HSE06@PBE predicts that InGa2AlO6 (R3) (+1% uniaxial strain along [0001]) has a computed lowest direct band-gap energy E<sub>dir</sub> of 4.041 eV.
HSE06@PBE predicts that Ba6 Ge1 N2 Te1 (P-6m2, hexagonal) (remark: doubtful: the step to a band edge, which was taken from another method's bands, may not hold here) has a computed lowest direct band-gap energy E<sub>dir</sub> of 0.705 eV.
HSE06 predicts that Hf1 O8 Ti3 (Cm, monoclinic) ((001) biaxial strain, ε = +3.6%) has a computed lowest direct band-gap energy E<sub>dir</sub> of 4.015 eV.
PBE0 predicts that CdGeSi2O7 (C2) has a computed lowest direct band-gap energy E<sub>dir</sub> of 5.524 eV.
HSE06@PBE predicts that lead dihydride (PbH<sub>2</sub>) (Pnma, orthorhombic) has a computed lowest direct band-gap energy E<sub>dir</sub> of 1.590 eV.
HSE06@PBE predicts that Al2AsSb (R3m) has a computed lowest direct band-gap energy E<sub>dir</sub> of 1.079 eV.
HSE06 predicts that Na2 Se4 W1 (P-62m, hexagonal) (remark: doubtful: the step to a band edge, which was taken from another method's bands, may not hold here) has a computed lowest direct band-gap energy E<sub>dir</sub> of 0.627 eV.
HSE06@PBE gives Cd1 Mg2 O6 Zn3 (Cm, monoclinic) a computed lowest direct band-gap energy E<sub>dir</sub> of 2.868 eV.
HSE03 gives Al1 Fe1 O3 (R32, rhombohedral) (at 2 gigapascals) a computed lowest direct band-gap energy E<sub>dir</sub> of 3.641 eV and a largest single-site spin moment (m<sub>max</sub>) of 3.918 μ_B.
GW (G₀W₀@PBE) predicts that aluminum niobate (AlNbO<sub>4</sub>) (Cmmm, orthorhombic) ((010) biaxial strain, ε = +1.6%) has a computed lowest direct band-gap energy E<sub>dir</sub> of 2.889 eV.
revPBE+D3(BJ) predicts that Al3 As5 Ga2 (I-4m2, tetragonal) (ε<sub>biax</sub> = +1.6% in the (001) plane, all other strains zero) has a computed lowest direct band-gap energy E<sub>dir</sub> of 1.129 eV.
GW (G₀W₀@PBE) predicts that Al1 N4 Sc3 (C2/m, monoclinic) ((001) biaxial strain, ε = -2.4%) has a computed lowest direct band-gap energy E<sub>dir</sub> of 2.507 eV.
HSEsol predicts that Ba1 Hf2 O6 Sr1 (P4/mmm, tetragonal) (at the lattice parameters of BaSrTi<sub>2</sub>O<sub>6</sub>) has a computed lowest direct band-gap energy E<sub>dir</sub> of 5.420 eV.
HSEsol predicts that manganese chromite (MnCr<sub>2</sub>O<sub>4</sub>) (I4<sub>1</sub>md, tetragonal) (ε<sub>biax</sub> = +3% in the (100) plane, all other strains zero) has a computed lowest direct band-gap energy E<sub>dir</sub> of 3.851 eV and a largest single-site spin moment (m<sub>max</sub>) of 4.497 μ_B. Experiment gives unstrained MnCr2O4 (Fd-3m) a band gap of 2.5 eV (single crystal, 10 K, optical conductivity onset from reflectivity).
HSE06@PBE gives rock-salt lithium iodide a computed lowest direct band-gap energy E<sub>dir</sub> of 5.460 eV. In the lab, it shows a band gap of 6.4 eV.
WC gives Ba2InSbS5 (Cmc21) a computed lowest direct band-gap energy E<sub>dir</sub> of 1.659 eV.